Compound, Symmetry, Method, Incompressibility [GPa], experiment
ScSiSe, P4/nmm, PBEsol, 93, -
θ-CuAl2, I4/mcm, r2SCAN+rVV10, 117, "bulk modulus 117 GPa (powder, equation of state fit)"
EuZnGaSi5As2, P-3m1, r2SCAN, 77, -
SrNiH3, P63/mmc, r2SCAN, 64, -
NbMo7AsSe, P4mm, r2SCAN+D4, 115, -
DyScSe3, Pnma, r2SCAN+rVV10, 70, -
ordered Ga1.5Al0.5O3, Cm, r2SCAN, 188, -
wurtzite gallium arsenide, P63mc, r2SCAN, 72, GaAs (F-43m): bulk modulus 75.3 GPa (293 K)
4H-SnS2, P63mc, r2SCAN+rVV10, 36, "SnS2 (berndtite, P-3m1): bulk modulus 29 GPa (single crystal, linear P-V fit to 5 GPa, static compression)"
BaCu2, P6/mmm, r2SCAN+rVV10, 46, -
CuAl4, P4/nmm, r2SCAN, 103, -
RuOCl4, I4, r2SCAN+rVV10, 13, -
Ni2Cr2Ti2O9, P-3c1, r2SCAN+U, 224, -
AgNiAuO4, P2/m, r2SCAN, 61, -
Pt2AlO6, P42/mnm, r2SCAN, 253, -
γ2-Mn5Al8, R3m, r2SCAN, 93, -
Mg2SnN, Pbcm, r2SCAN, 68, -
Cu2CdPtO4, C2/m, r2SCAN+rVV10, 140, -
Bi2SnS4, P63mc, r2SCAN+rVV10, 40, -
Sr3PbSeS3, P4/mmm, r2SCAN+rVV10, 53, -
2H-WSeS, P63mc, r2SCAN+rVV10, 57, -
VO2, I4/m, r2SCAN, 103, "VO2 (monoclinic M1, P21/c): bulk modulus 213 GPa (300 K, high-pressure powder XRD)"
AgGa3, R-3m, r2SCAN, 73, -
ordered BaGe2Te1.5Se3.5, R32, r2SCAN+rVV10, 29, -
BiNOF6, Pa-3, r2SCAN+rVV10, 24, -
LiSiC, P-3m1, r2SCAN, 63, -
pyrite-type iron diselenide, -, LDA, 157, "FeSe2 (marcasite-type orthorhombic, Pnnm): bulk modulus 121.6 GPa (single crystal, 300 K, single-crystal X-ray microdiffraction in diamond anvil cell)"
SrRhAl4Si2, P4/mmm, r2SCAN, 95, -
RhIrSe3, P21/c, r2SCAN+rVV10, 147, -
W2CuAl4Si, P-4m2, r2SCAN, 172, -
Ni3Zn, Pm-3m, r2SCAN, 193, -
B2AsP, R3m, r2SCAN+rVV10, 157, -